Compound; Space group; Case; observed; Theory; Remark; Result
Tb5YN4; P-3m1; -; -; DFT (r2SCAN); "4f moments left out; the magnetic order is undecided"; min(E_non-FM) − EFM 0.0 meV per magnetic atom
orthorhombic Ga2GeSe; No. 33; -; -; hybrid DFT (HSE06); -; V/N 24.0 Å³/atom
tetragonal Ti2IrCuGe2; No. 122; wavelength: 193; -; HSE06 with independent particles, at long wavelengths; -; "long-wavelength refractive index (HSE06-IPA) 4.21; static-limit birefringence Δn(0) at the HSE06 independent-particle level 0.021"
triclinic LaCo4Sn3Sb9; No. 1; -; -; r²SCAN+rVV10; -; "crystal density 8.09 g/cm^3; decomposition energy (negative if stable) -8 meV atom⁻¹; cohesive energy Ec 3.80 eV per atom"
orthorhombic ScGeSbTe4; No. 62; -; -; hybrid DFT (HSE06); -; theoretical energy gap 0.69 eV
hexagonal Mg2BC; No. 194; spin-orbit: if heavy; -; DFT (r2SCAN); -; r2SCAN resistivity of a square wire of width 8 nm at 300 K, including any spin-orbit correction 17.0 μΩ-cm
orthorhombic TaNbNi6; No. 25; -; -; DFT (r2SCAN); -; "G 87 GPa; E-modulus 233 GPa"
monoclinic BaYAlTiO6; No. 7; (20-1) facet; -; DFT (r2SCAN); perhaps lowered by a distortion; surface energy γ 1.28 J/m²
tetragonal titanium trialuminide; No. 139; -; TiAl3 (γ, I4/mmm): formation enthalpy = -142.3 kJ/mol; DFT (r2SCAN); -; formation energy from the elements -0.44 eV per atom
triclinic MnCd2In4Pb2; No. 2; -; -; DFT (r2SCAN); -; V/N 25.1 Å³/atom
Al3BS6; P21/c; -; -; DFT (r2SCAN); -; compression modulus 32 GPa
rhombohedral SrSnSe2; No. 166; -; -; r²SCAN, of the electrons alone, at long wavelengths; -; "birefringence δ 0.235; refractive index 2.869"
monoclinic lanthanum nickel manganese oxide; -; -; -; r²SCAN+U, without spin-orbit coupling, over all directions; -; electron band mass 1.30 m0
cubic Rb4Zn6Ga4SnBi12; No. 217; treated as non-magnetic; -; DFT (r2SCAN); -; "crystal density 7.15 g/cm^3; cohesive energy Ec 2.17 eV per atom"
double perovskite Cs2NaScF6; -; -; -; DFT (r2SCAN); -; formation energy from the elements -3.60 eV per atom
BaRh2Ge2; I4/mmm; -; -; DFT (PBEsol); -; "G 46 GPa; E-modulus 115 GPa"
cubic Fe2VSi; No. 225; -; volume = 11.15 Å³/atom (diffraction); DFT (r2SCAN); -; V/N 11.2 Å³/atom
cubic Sb12SiO20; No. 197; (100) facet; -; DFT (r2SCAN); perhaps lowered by a distortion; surface energy γ 0.38 J/m²
Rb4Hg3Zn3Ge2Se12; C2/c; -; -; DFT (r2SCAN); -; "G 12 GPa; E-modulus 32 GPa"
tetragonal CsSn2As3; No. 115; -; -; hybrid DFT (HSE06); -; theoretical energy gap 0.00 eV
tetragonal MgGa2GeSb4; No. 121; temperature: 600, bands: hse06, carriers: electrons, doping: 19; -; r²SCAN's bands fitted to HSE06's (with spin-orbit coupling); -; HSE06 band gap of the underlying bands, including spin–orbit coupling 0.60 eV
cubic In3S4; No. 227; (210) facet; -; r²SCAN+rVV10; -; surface energy γ 0.28 J/m²
orthorhombic ScIrTe; No. 62; -; -; r²SCAN+rVV10; -; formation energy from the elements -0.78 eV per atom
tetragonal Mg2VCO2; No. 139; -; -; DFT (r2SCAN); -; "ratio of the second-largest to the largest principal plasma energy 1; flat-surface solar absorptance 65 %; visible light transmittance of a film 200 nm thick 0.00 %; localised surface plasmon Q factor (−ε1/ε2) for 555 nm light 0.00; R at 555 nm 24 %; reflectivity difference ΔR between polarisations at λ = 555 nm 1 points"